{"compound": "YPb2NbO6", "space_group": "Amm2", "method": "MACE-MPA-0 (machine-learned potential)", "V/N [Å³ per atom]": 16}
{"compound": "Heusler FeCo2In", "space_group": "Fm-3m", "system": "-2% uniaxial deformation along [111]", "method": "PET-OMat-S (machine-learned potential)", "V/N [Å³ per atom]": 13, "experiment": "unstrained FeCo2In (Fm-3m): volume 11.67 Å³/atom (diffraction)"}
{"compound": "NaCl-type ScAs", "method": "DFT (PBEsol)", "V/N [Å³ per atom]": 20, "experiment": "volume 20.39 Å³/atom (diffraction)"}
{"compound": "SnF4", "space_group": "I4/mmm", "system": "at 2 GPa", "method": "PBE+D3(BJ)", "V/N [Å³ per atom]": 13, "experiment": "SnF4 (I4/mmm) at ambient pressure: volume 13.01 Å³/atom (diffraction)"}
{"compound": "MgZnO2", "space_group": "P3m1", "system": "+0.75% uniaxial strain along [0001]", "method": "PET-OMat-S (machine-learned potential)", "V/N [Å³ per atom]": 12}
{"compound": "HfTiSi2O8", "space_group": "I-4m2", "method": "MACE-MPA-0 (machine-learned potential)", "V/N [Å³ per atom]": 11}
{"compound": "HfWN2", "space_group": "P-6m2", "system": "-2.4% uniaxial deformation along [0001]", "method": "DFT (PBE)", "V/N [Å³ per atom]": 11}
{"compound": "RbO3Cl", "space_group": "R3m", "system": "+0.8% uniaxial deformation along [1-100]", "method": "DFT (PBE)", "V/N [Å³ per atom]": 20, "experiment": "unstrained RbO3Cl (R3m): volume 17.51 Å³/atom (diffraction)"}